PET-OMat-S (machine-learned potential) gives intermetallic Ba<sub>2</sub>AgCd<sub>4</sub>Al<sub>3</sub> (space group P-4m2) a volume per atom of 27 A^3/atom. MS-B86bl predicts that SnZr<sub>4</sub>C<sub>2</sub>Sb (space group P-6m2) (pressurized to 9 GPa) has a volume per atom of 17 A^3/atom. LAK predicts that intermetallic Zr<sub>2</sub>AuAl (space group I4/mmm) has a volume per atom of 20 A^3/atom. SCAN predicts that intermetallic Cr<sub>2</sub>Ru (space group Fd-3m) (pressurized to 4.5 GPa) has a volume per atom of 12 A^3/atom. GGA-PBEsol gives intermetallic CaLiGa<sub>3</sub> (space group I-4m2) (uniaxial strain ∥ [100]: -4.5%) a volume per atom of 19 A^3/atom. r²SCAN predicts that intermetallic Fe<sub>5</sub>Pb (space group P4/mmm) (spin polarization neglected) has a volume per atom of 12 A^3/atom. GGA-PBEsol gives B2 TiRu (space group Pm-3m) (-1.5% uniaxial strain along [111]) a volume per atom of 14 A^3/atom. Measurements on unstrained TiRu (Pm-3m) find a volume of 14.47 Å³/atom (diffraction). r²SCAN predicts that Ti4IrZn3 (space group Pmmm) (remark: doubtful: it relaxed to a cell whose proportions differ from the given one's by over 8%) has a volume per atom of 15 A^3/atom. GGA-PBEsol gives Ti (space group R-3m) (uniaxial strain ∥ [1-100]: +1.6%) a volume per atom of 17 A^3/atom. Experiment gives unstrained Ti (P63/mmc) a volume of 17.66 Å³/atom (diffraction). HSE predicts that intermetallic CaAgBi (space group P6<sub>3</sub>mc) (pressurized to 2 GPa) has a volume per atom of 26 A^3/atom. GGA-PBEsol predicts that intermetallic Nb<sub>2</sub>NiBi (space group P2<sub>1</sub>/m) ((010)-plane biaxial strain: +0.5%) has a volume per atom of 18 A^3/atom. r²SCAN gives PtIn2GeO6 (space group R3) (+3.6% uniaxial strain along [0001]) a volume per atom of 12 A^3/atom. r²SCAN predicts that Si7GeSn6 (space group Imm2) (at 4 GPa) has a volume per atom of 25 A^3/atom. LDA predicts that rubidium mercury fluoride (Rb<sub>2</sub>HgF<sub>6</sub>) (space group Fm-3m) has a volume per atom of 16 A^3/atom. r²SCAN predicts that intermetallic Ba<sub>2</sub>SnBi<sub>2</sub> (space group Immm) has a volume per atom of 38 A^3/atom. PET-MAD-S 1.6 (machine-learned potential) predicts that Li2MgSiS4 (space group I-4) (-1% biaxial strain in the (001) plane) has a volume per atom of 20 A^3/atom. rVV10 predicts that Sn<sub>2</sub>V<sub>2</sub>S<sub>7</sub>Se (space group P3m1) (pressurized to 1 GPa) has a volume per atom of 21 A^3/atom. LDA gives CdClI (space group P2<sub>1</sub>/m) (uniaxial strain ∥ [001]: +2.4%) (remark: doubtful: it relaxed to a cell whose proportions differ from the given one's by over 8%) a volume per atom of 28 A^3/atom. HISS gives Au3Sn (space group Pmmn) a volume per atom of 19 A^3/atom. GGA-PBEsol gives intermetallic Mg<sub>4</sub>Pb (space group P-3m1) a volume per atom of 24 A^3/atom. WC predicts that B2 PdMn (space group Pm-3m) (remark: not the ground state) has a volume per atom of 15 A^3/atom. Measurements on it find a volume of 15.63 Å³/atom (diffraction). r2SCAN+rVV10 gives SiTe (space group Cmc2<sub>1</sub>) (uniaxial strain ∥ [001]: +1.5%) a volume per atom of 29 A^3/atom. r²SCAN gives intermetallic Mo<sub>4</sub>Cu<sub>3</sub> (space group Fmmm) (uniaxial strain ∥ [001]: +1.2%) a volume per atom of 14 A^3/atom. PET-MAD-S 1.6 (machine-learned potential) predicts that Rb2AuBr7 (space group I4/mmm) has a volume per atom of 37 A^3/atom. r²SCAN predicts that Ga<sub>2</sub>MgSiAs<sub>4</sub> (space group Aem2) has a volume per atom of 23 A^3/atom. PET-MAD-S 1.6 (machine-learned potential) gives intermetallic AgPd<sub>2</sub>Zn (space group Fm-3m) (Fm-3m starting geometry) a volume per atom of 15 A^3/atom. r²SCAN predicts that cesium yttrium thallium sulfide (CsY<sub>2</sub>TlS<sub>4</sub>) (space group P-6m2) has a volume per atom of 28 A^3/atom. MACE-MPA-0+D3(BJ) (machine-learned potential) predicts that cesium gold selenide (CsAuSe<sub>2</sub>) (space group P4/mbm) (pressurized to 1.5 GPa) has a volume per atom of 30 A^3/atom. r2SCAN+D3(BJ) predicts that NOCl (space group Pnma) (at 1 GPa) has a volume per atom of 17 A^3/atom. GGA-PBEsol predicts that RuTiSrBaO<sub>6</sub> (space group F-43m) (uniaxial strain ∥ [111]: +1.5%) has a volume per atom of 12 A^3/atom. HSE predicts that WN (space group Pnma) has a volume per atom of 10 A^3/atom. Measurements on WN (P-6m2) find a volume of 10.23 Å³/atom (diffraction). PET-MAD-S 1.6 (machine-learned potential) predicts that NbTaSr<sub>4</sub>Li<sub>6</sub>N<sub>8</sub> (space group C2) has a volume per atom of 14 A^3/atom.